Simulation summary

## tetragonal CdK<sub>2</sub>Cl<sub>4</sub> (I4/mmm, #139)
r2SCAN meta-GGA results
calculated smallest direct gap: 4.218 eV

## tetragonal VRb<sub>3</sub>O<sub>8</sub> (I-42m, #121)
DFT-LDA results
calculated smallest direct gap: 1.325 eV

## tetragonal AlBN<sub>2</sub> (P-4m2, #115)
DFT (PBE) results
calculated smallest direct gap: 3.167 eV

## SrGaSiH (P3m1), +3.6% biaxial strain in the (0001) plane
PBE+D3(BJ) results
calculated smallest direct gap: 0.396 eV

## zinc blende BN, (001) biaxial strain, ε = +1%
GLLB-SC results
calculated smallest direct gap: 11.13 eV
measured: BN (hexagonal (layered), P63/mmc): smallest direct gap 6.42 eV (film, 300 K, photocurrent excitation spectroscopy)

## tetragonal ordered AlAs<sub>0.5</sub>Sb<sub>0.5</sub> (P-4m2, #115), uniaxial [001] strain of -1.2%
HSE06 hybrid DFT results
calculated smallest direct gap: 1.416 eV

## cubic spinel Zn<sub>2</sub>SiO<sub>4</sub>
HSE06@PBE results
calculated smallest direct gap: 4.536 eV
measured: Zn2SiO4 (willemite, R-3): band gap 5.4 eV

## O3-ScNaO<sub>2</sub>
HSE06 hybrid DFT results
calculated smallest direct gap: 6.574 eV

## wurtzite ZnO (P63mc), at 4 GPa
B3LYP results
calculated smallest direct gap: 2.958 eV
measured: ZnO (P63mc) at ambient pressure: band gap 3.24 eV (powder, diffuse reflectance)

## scheelite-type WPbO<sub>4</sub> (I4<sub>1</sub>/a, #88)
HSE06@PBE results
calculated smallest direct gap: 4.500 eV
measured: optical gap 3.8 eV (Urbach fit of room-temperature absorption edge)

## Cu2HgI4 (P-42m)
r²SCANh results
calculated smallest direct gap: 1.308 eV
measured: Cu2HgI4 (I-42m): band gap 1.96 eV (film, optical measurement)

## cristobalite-type BPO4 (I-4), +3% biaxial strain in the (100) plane
GLLB-SC results
calculated smallest direct gap: 11.36 eV

## spinel Ga<sub>2</sub>ZnO<sub>4</sub>
HSE06@PBE results
calculated smallest direct gap: 4.452 eV

## tetragonal ZnBeS<sub>2</sub> (P-4m2, #115), uniaxial [001] strain of -3.6%
HSE06 hybrid DFT results
calculated smallest direct gap: 4.058 eV

## trigonal Mg<sub>2</sub>CaSb<sub>2</sub> (P-3m1, #164), (0001) biaxial strain, ε = -0.5%
mBJ results
calculated smallest direct gap: 2.068 eV

## rock salt MgS, uniaxial [110] strain of +3%
DFT (PBEsol) results
calculated smallest direct gap: 3.359 eV

## trigonal Bi<sub>2</sub>Mg<sub>2</sub>Ca (P-3m1, #164)
DFT (PBE) results
calculated smallest direct gap: 0.432 eV

## ZnTe (F-43m), -1.5% biaxial strain in the (110) plane, other dimensions held
HSE06 hybrid DFT results
calculated smallest direct gap: 2.388 eV
measured: unstrained ZnTe (sphalerite, F-43m): band gap 2.25 eV (at Γ)

## orthorhombic ordered In<sub>0.5</sub>Al<sub>0.5</sub>P<sub>0.5</sub>As<sub>0.5</sub> (Pmm2, #25)
GW (G₀W₀@PBEsol) results
calculated smallest direct gap: 1.718 eV

## rock salt NaBr, at 1.5 gigapascals
HSE06 hybrid DFT results
calculated smallest direct gap: 5.504 eV
measured: NaBr (Fm-3m) at ambient pressure: band gap 7.1 eV

## 3R-InAgO<sub>2</sub>, biaxially strained by +3.6% in the (0001) plane, cell otherwise fixed
PBE+D3 results
calculated smallest direct gap: 0.920 eV
measured: unstrained InAgO2 (3-layer polytype, R-3m): smallest direct gap 3.0 eV (powder, diffuse reflectance)

## 2H-SiC (P6<sub>3</sub>mc, #186), at 1.5 gigapascals
HSE03 results
calculated smallest direct gap: 4.843 eV
measured: SiC (3C, F-43m) at ambient pressure: smallest direct gap 6.0 eV (298 K)

## rock salt NaCl (Fm-3m, #225)
GW (G₀W₀@PBE) results
calculated smallest direct gap: 8.117 eV
measured: band gap 8.97 eV

## antifluorite K<sub>2</sub>S, at 2 gigapascals
GW (G₀W₀@PBE) results
calculated smallest direct gap: 4.722 eV

## cubic WZnBa<sub>2</sub>O<sub>6</sub> (Fm-3m, #225)
WC results
calculated smallest direct gap: 3.117 eV

## cubic SnAuLu (F-43m, #216)
r2SCAN meta-GGA results
remark: doubtful: the gap is so narrow that the bands may be crossed or inverted
calculated smallest direct gap: 1.236 eV

## tetragonal ordered Cd<sub>0.5</sub>Zn<sub>0.5</sub>S (P-4m2, #115), at 1 gigapascals
r2SCAN meta-GGA results
calculated smallest direct gap: 1.932 eV

## zinc blende ZnS (F-43m, #216), -2.4% strain along [111], no Poisson relaxation
GW (G₀W₀@PBEsol) results
calculated smallest direct gap: 3.383 eV
measured: unstrained ZnS (β, F-43m): band gap 3.6 eV (0 K)

## zinc-blende ZnSe (F-43m), +3% biaxial strain in the (110) plane, other dimensions held
GW (G₀W₀@PBE) results
calculated smallest direct gap: 1.971 eV
measured: unstrained ZnSe (sphalerite, F-43m): band gap 2.58 eV (at Γ)

## cubic BaCl<sub>2</sub> (Fm-3m, #225), at 4 gigapascals
HSE06 hybrid DFT results
calculated smallest direct gap: 6.968 eV

## rock salt MgO, at 6 gigapascals
GW (G₀W₀@PBE) results
calculated smallest direct gap: 7.650 eV
measured: MgO (Fm-3m) at ambient pressure: band gap 7.77 eV

## orthorhombic Al<sub>3</sub>P<sub>2</sub>Sb (Imm2, #44)
DFT (PBEsol) results
calculated smallest direct gap: 0.588 eV